Na2NiOsO6 [P21/c, #14] | r2SCAN+U | computed bandgap energy: 1.26 eV
K3Cu3MnF12 [C2/c, #15] | r2SCAN | computed bandgap energy: 0.75 eV
LaGa2Al2 [I4/mmm, #139] | r2SCAN | computed bandgap energy: 0.00 eV
CsRaLuCl6 [Pc, #7] | PBE | computed bandgap energy: 5.30 eV
TiFeRu4Sn2 [I41/amd, #141] | r2SCAN+rVV10 | computed bandgap energy: 0.00 eV
KLaS4 [I-42d, #122] | r2SCAN | computed bandgap energy: 2.42 eV
Hf2TiO6 [P21/c, #14] | HSE06 | computed bandgap energy: 4.93 eV
hexagonal Ge2Sb2Te5 [P-3m1, #164] | HSE06 | computed bandgap energy: 0.16 eV; vs lab value: optical gap = 0.5 eV (hexagonal)
KCdAs [P4/nmm, #129] | HSEsol | computed bandgap energy: 0.79 eV
Al3O4F [R-3, #148] | HSE06 | computed bandgap energy: 8.26 eV
BiSeCl [Pnma, #62] | HSE06 | computed bandgap energy: 2.53 eV
SbOF [Pca21, #29] | an optimally tuned hybrid with spin-orbit coupling | computed bandgap energy: 5.33 eV
Ba2YBiO6 [R-3, #148] | r2SCANh | computed bandgap energy: 3.75 eV
Ca2Zn2P2Te [R-3m, #166] | DD-r2SCANH with spin-orbit coupling | computed bandgap energy: 1.43 eV
AlNb3O6 [C2/m, #12] | r2SCAN | computed bandgap energy: 0.00 eV
NaGe2N3 [Cm, #8] | DD-r2SCANH with spin-orbit coupling | computed bandgap energy: 3.86 eV
Rb2PtS5 [P21/m] | HSE06 | computed bandgap energy: 1.47 eV
wurtzite InSb | HSE06 | computed bandgap energy: 0.37 eV; vs lab value: InSb (cubic, F-43m): band gap = 0.18 eV (300 K)
Li3MnFe2F12 [P21/c] | r2SCAN+U | computed bandgap energy: 2.07 eV
TlH2SI [Pmma, #51] | HSE06 | computed bandgap energy: 2.87 eV
CdI2-type FeI2 | r2SCAN+U+rVV10 | computed bandgap energy: 1.92 eV
calcite-type ScBO3 | HSE06 | computed bandgap energy: 6.29 eV
RbSbS2 [P-1, #2] | HSE06 | computed bandgap energy: 2.69 eV
MgAl2S4 [R-3m] | r2SCAN+rVV10 | computed bandgap energy: 2.42 eV; vs lab value: MgAl2S4 (Pnma): band gap = 4.14 eV (single crystal, 300 K, optical energy gap)